First-principles data

| crystal | space group | theory | cell volume per atom [Å³ per atom] | measured |
|---|---|---|---|---|
| β-O7Si2Y2 | C2/m | r²SCAN | 13.0 | volume = 12.91 Å³/atom (100 K, diffraction) |
| alpha-GaLiO2 | - | PBEsol | 8.8 | GaLiO2 (Pna21): volume = 10.75 Å³/atom (diffraction) |
| CdMg2O3 | Cm | PBE | 13.6 | - |
| 3R-GaSe | - | PET-OMat-S+D3(BJ) (machine-learned potential) | 24.5 | GaSe (P63/mmc): volume = 24.13 Å³/atom (diffraction) |
| HfO8Si2Th | I-4m2 | LDA | 11.8 | - |
| SrZn3Cu2 | P6/mmm | PBEsol | 16.8 | - |
| Ge5N8Si | R-3m | PBEsol | 9.7 | - |
| AuCdSb | F-43m | PBE | 24.8 | - |
| MnFePtNi | P4mm | MACE-MPA-0 (machine-learned potential) | 13.3 | - |
| C2PdRb2 | P-3m1 | r²SCAN | 26.5 | volume = 26.30 Å³/atom (diffraction) |
| TiGeSb | P4/nmm | PBEsol | 18.3 | volume = 18.76 Å³/atom (295 K, diffraction) |
| MgCdCuO3 | Cm | PBEsol | 12.9 | - |
| PtS4Sn | P2/m | PBE+D3(BJ) | 20.0 | - |
| AgBiS | Pnma | PBE | 29.3 | - |
| As2SSe2 | Cm | PBE+D3(BJ) | 22.2 | - |
| CaO2TeTi | P3m1 | PBE | 16.8 | - |